According to DFT-LDA, cubic rubidium fluoride (space group Fm-3m, #225) (on the lattice of CsF) has a VRH Poisson's ratio of 0.174, a longitudinal sound speed in the polycrystalline material of 2.743 km s⁻¹, a S-wave velocity of the polycrystalline material of 1.723 km s⁻¹ and a Debye characteristic temperature from elastic data of 194.4 K. Experimentally, unstrained RbF (NaCl structure, Fm-3m) has a Debye temperature of 212 K (298 K, from elastic constants, from room-temperature elastic constants). Experimentally, unstrained RbF (rock salt, Fm-3m) has a Poisson's ratio of 0.299 (295 K, Hill average of single-crystal constants, ultrasonic pulse), a longitudinal speed of sound of 3.416 km/s (295 K, Hill average of single-crystal constants, ultrasonic pulse) and a transverse speed of sound of 1.82 km/s (polycrystal).
At the DFT (PBEsol) level, cubic AgAu3 (space group Pm-3m, #221) (on the lattice of CuAu3) shows a VRH Poisson's ratio of 0.410, a longitudinal sound speed in the polycrystalline material of 4.032 km s⁻¹, a S-wave velocity of the polycrystalline material of 1.578 km s⁻¹ and a Debye characteristic temperature from elastic data of 212.7 K.
According to r²SCAN+D4, cubic zinc telluride (space group F-43m, #216) has a VRH Poisson's ratio of 0.301, a longitudinal sound speed in the polycrystalline material of 3.785 km s⁻¹, a S-wave velocity of the polycrystalline material of 2.019 km s⁻¹ and a Debye characteristic temperature from elastic data of 220.6 K. In experiments on it, the Poisson's ratio is 0.3, the longitudinal speed of sound is 3.8 km/s (298 K) and the Debye temperature is 222 K.
At the DFT (PBEsol) level, cubic ordered Ge0.5Sn2.5N4 (space group F-43m, #216) shows a VRH Poisson's ratio of 0.254, an empirically estimated Vickers hardness of 16.22 GPa, a longitudinal sound speed in the polycrystalline material of 6.681 km s⁻¹, a S-wave velocity of the polycrystalline material of 3.838 km s⁻¹ and a Debye characteristic temperature from elastic data of 544.6 K.
According to DFT-LDA, zinc-blende ZnS has a VRH Poisson's ratio of 0.311, a longitudinal sound speed in the polycrystalline material of 5.513 km s⁻¹, a S-wave velocity of the polycrystalline material of 2.885 km s⁻¹ and a Debye characteristic temperature from elastic data of 359.9 K. When it is measured, the Poisson's ratio is 0.31 (sphalerite, isotropic polycrystal average), the longitudinal speed of sound is 5.4 km/s (from the elastic moduli and density), the transverse speed of sound is 2.78 km/s (from the shear modulus and density) and the Debye temperature is 315 K (cubic, 300 K).
At the DFT (PBEsol) level, Lu2Sn2O7 (space group Fd-3m) shows a VRH Poisson's ratio of 0.272, a longitudinal sound speed in the polycrystalline material of 6.077 km s⁻¹, a S-wave velocity of the polycrystalline material of 3.399 km s⁻¹ and a Debye characteristic temperature from elastic data of 486.9 K.
According to PBE+D3(BJ), Cs2NaGaF6 (space group Fm-3m) has a VRH Poisson's ratio of 0.287, a longitudinal sound speed in the polycrystalline material of 3.728 km s⁻¹, a S-wave velocity of the polycrystalline material of 2.038 km s⁻¹ and a Debye characteristic temperature from elastic data of 264.4 K.
At the DFT (PBEsol) level, cubic CSi7 (space group P-43m, #215) shows a VRH Poisson's ratio of 0.238, an empirically estimated Vickers hardness of 10.58 GPa, a longitudinal sound speed in the polycrystalline material of 8.991 km s⁻¹, a S-wave velocity of the polycrystalline material of 5.274 km s⁻¹ and a Debye characteristic temperature from elastic data of 674.5 K.